DFT results

BaNiO3 (barium nickel trioxide) (No. 186), biaxially strained by +1% in the (0001) plane; DFT-PBEsol; atomic volume 13.2 Å³ per atom; vs lab value: unstrained BaNiO3 (P63mc): volume = 13.20 Å³/atom (diffraction)
Cd4SnSe3Te2 (R3m); DFT-r2SCAN; frequency of the lowest Γ-point optical mode (negative values denote imaginary frequencies) 26.84 1/cm
Pb4CdS5 (R-3m), on the lattice of Pb4CdSe5; DFT-HSE06; calculated smallest direct gap 1.257 eV
Sc3Se2S (No. 63); r2SCAN+rVV10; electronic density of states near the Fermi level (within about 0.4 eV) 0.619 states/eV per atom
SrRu2SiAs (No. 107); DFT-HSE06; atomic volume 18.4 Å³ per atom
ordered Sc0.5In0.5N (No. 164); GW (G₀W₀@HSE06); calculated smallest direct gap 2.353 eV
In2TeS4 (No. 87); DFT (LDA) (remark: doubtful: it includes the strain energy of another functional's geometry); ΔH_f -0.44 eV per atom
MgV2F6 (No. 12); rVV10 (remark: not the ground state; without LO-TO splitting); ω_max(Γ) 459 1/cm
Fr2AgSbBr2Cl4 (No. 139); DFT-r2SCAN; static relative permittivity 12.5
InSCl (No. 11); HSE06+D3; frequency of the lowest Γ-point optical mode (negative values denote imaginary frequencies) 44.69 1/cm
TaRuGe (No. 187); HSE12s; electronic density of states near the Fermi level (within about 0.2 eV) 0.369 states/eV per atom; Fermi velocity averaged over the Fermi surface 7.646 10⁵ m/s
PtNO2F6 (Cmmm); DFT-r2SCAN (remark: doubtful: it includes the strain energy of another functional's geometry); ΔH_f -1.08 eV per atom
MgTiPtPd (No. 216); DFT-r2SCAN; atomic volume 15.6 Å³ per atom
CsRbPbZn2S4 (No. 8); DFT-PBEsol; polycrystalline P-wave velocity 3.338 km/s; transverse wave speed c_T in a polycrystalline solid 1.911 km/s; Debye temperature from elastic constants 213.0 K
BaMg2Au2 (No. 139); DFT-HSE06; atomic volume 25.6 Å³ per atom
PdS2Cl6 (No. 2), at 1 GPa; r2SCAN+D3(BJ) (remark: doubtful: it relaxed to a cell whose proportions differ from the given one's by over 8%); frequency of the lowest Γ-point optical mode (negative values denote imaginary frequencies) 59.30 1/cm
Ti2CuGe (No. 123); rSCAN; electronic density of states near the Fermi level (within about 0.2 eV) 0.922 states/eV per atom; Fermi velocity averaged over the Fermi surface 2.688 10⁵ m/s
Heusler MnCo2Si (No. 225), biaxially strained by -1% in the (001) plane; PBEsol+SOC; electronic density of states near the Fermi level (within about 0.2 eV) 0.305 states/eV per atom; largest atomic spin magnetic moment 2.935 μ_B; maximum absolute site-resolved orbital moment m_orb 0.026 μ_B; vs lab value: unstrained MnCo2Si (Heusler, Fm-3m): ordered moment = 3.57 μB (for Mn)
AgCu2Al2 (No. 156); WC; electronic density of states near the Fermi level (within about 0.2 eV) 0.249 states/eV per atom
InAl2P2Sb (No. 8), +2.4% [100] uniaxial strain, lateral dimensions fixed; DFT-r2SCAN; ΔE vs. the undeformed cell 6.014 meV per atom; longitudinal stress in uniaxial tension (+) or compression (−) 3.203 GPa
ZnCN2 (R-3m); DFT (LDA); atomic volume 10.0 Å³ per atom; vs lab value: ZnCN2 (I-42d): volume = 13.16 Å³/atom (293 K, diffraction)
BeZnSeTe (R3m), +1.5% uniaxial strain along [1-100]; DFT-PBEsol; ΔE vs. the undeformed cell 1.248 meV per atom; longitudinal stress in uniaxial tension (+) or compression (−) 1.357 GPa
KAlS2 (C2/c); AK13; electron band mass 1.37 mₑ
ordered MgS0.25Se0.75 (No. 221), at 9 GPa; DFT-r2SCAN; frequency of the lowest Γ-point optical mode (negative values denote imaginary frequencies) 76.51 1/cm; isotropic average of the lattice thermal conductivity tensor at room temperature 19.78 W/(m K); mean phonon thermal conductivity κ_ph at room temperature, excluding phonon-isotope scattering 20.61 W/(m K)